Computed values

DFT-PBEsol predicts that strontium aluminum titanium oxide (SrAl2TiO6) in P4/mmm, #123 has a bulk modulus of 199 GPa. MACE-MPA-0+D3(BJ) (machine-learned potential) predicts that ordered InGa0.5Al0.5O3 in R3, #146 has a bulk modulus of 174 GPa. DFT-r2SCAN gives Al2SbAs in P-4m2 (on the lattice of Ga2SbAs) a bulk modulus of 68 GPa. MACE-MPA-0 (machine-learned potential) gives BN (boron nitride) in F-43m, #216 a bulk modulus of 351 GPa. In experiments on it, the bulk modulus is 369 GPa (cubic). DFT-PBEsol predicts that HfZrN2 in P4/mmm has a bulk modulus of 281 GPa. PET-OMat-S+D3(BJ) (machine-learned potential) gives Mg3Sb2 (trimagnesium diantimonide) in P-3m1, #164 a bulk modulus of 49 GPa. Measurements on Mg3Sb2 (P-3m1) find a bulk modulus of 38 GPa (trigonal CaAl2Si2-type, 300 K, equation of state fit to powder XRD). DFT-PBE gives silver copper mercury iodide (AgCuHgI4) in P222, #16 a bulk modulus of 15 GPa. DFT-PBEsol predicts that BaGaGeH in P3m1, #156 has a bulk modulus of 49 GPa.